crystal & space group & method & remark & bulk modulus B$_{0}$ [GPa] & experimental value \\
\hline
YIrAl & Imma, No. 74 & PBEsol & - & 144 & - \\
Ga4Al4P7As & P3m1 & MACE-MPA-0 (machine-learned potential) & - & 86 & - \\
TaPO$_{5}$ & P4/nmm, No. 129 & MACE-MPA-0 (machine-learned potential) & - & 121 & - \\
AlInP$_{2}$ & P$\bar{4}$m2, No. 115 & CHGNet 0.3.0 (machine-learned potential) & - & 59 & - \\
NaLiMgC$_{2}$O$_{6}$ & R3, No. 146 & PBE & - & 50 & - \\
BaSr$_{3}$Cu$_{2}$O$_{6}$ & C2, No. 5 & MACE-MPA-0 (machine-learned potential) & - & 93 & - \\
WMoSi4 & Cmmm & PBE & - & 212 & - \\
In$_{3}$P$_{2}$As & I$\bar{4}$m2, No. 119 & PET-OMat-S (machine-learned potential) & - & 54 & - \\
TaNbC2 & P-6m2 & PET-OMat-S (machine-learned potential) & - & 272 & - \\
MgCdSnGeO$_{6}$ & R3, No. 146 & PBEsol & - & 178 & - \\
ScZnAlO4 & R3m & MACE-MPA-0 (machine-learned potential) & - & 171 & - \\
RbYCdAs$_{2}$ & Cmc2$_{1}$, No. 36 & PET-OMat-S (machine-learned potential) & - & 39 & - \\
Pd$_{2}$GeSi & P2$_{1}$/m, No. 11 & MACE-MPA-0 (machine-learned potential) & - & 125 & - \\
Si$_{5}$Ge$_{2}$C & P$\bar{4}$2m, No. 111 & LDA & - & 108 & - \\
cubic boron monophosphide & - & optB88-vdW & - & 159 & bulk modulus = 173 GPa (zinc blende, elastic measurements) \\
Mn2Fe3Pt3Ni4 & Pm & PET-OMat-S (machine-learned potential) & - & 281 & - \\
LiAgS & I4/mmm, No. 139 & PBE & - & 31 & - \\
Pb2SSe & Pmn21 & PBEsol & - & 53 & - \\
Cu2TiCr3S8 & R-3m & SevenNet-0 (machine-learned potential) & - & 94 & - \\
RuAsP & Pmn2$_{1}$, No. 31 & PBEsol & - & 186 & - \\
LiMnS$_{2}$ & R$\bar{3}$m, No. 166 & MACE-MPA-0 (machine-learned potential) & not the ground state & 40 & - \\
PbCdTe$_{2}$ & R$\bar{3}$m, No. 166 & PBE & - & 44 & - \\
In$_{4}$SbAsP$_{2}$ & P$\bar{4}$2m, No. 111 & LDA & - & 60 & - \\
Y$_{4}$Pt$_{4}$Sn$_{3}$Ge & P$\bar{4}$3m, No. 215 & MACE-MPA-0 (machine-learned potential) & - & 62 & - \\
BiSbSeTe2 & C2/m & PET-OMat-S+D3(BJ) (machine-learned potential) & - & 35 & - \\
cubic barium zirconium oxide & Pm$\bar{3}$m, No. 221 & LDA & - & 175 & - \\
Zr6CN5 & P-3m1 & PET-OMat-S (machine-learned potential) & - & 233 & - \\
elemental silicon & - & r2SCAN & - & 97 & bulk modulus = 99.2 GPa \\
Ca4In4SbAs3 & R3m & PET-OMAD-S (machine-learned potential) & - & 43 & - \\
Cs4SnGeI12 & R-3m & PET-OMAD-S (machine-learned potential) & - & 12 & - \\
Li$_{4}$ZrTiO$_{6}$ & C2, No. 5 & PBEsol & - & 122 & - \\
diamond-cubic Ge & Fd-3m & SevenNet-l3i5 (machine-learned potential) & - & 60 & bulk modulus = 75.2 GPa (diamond, 300 K) \\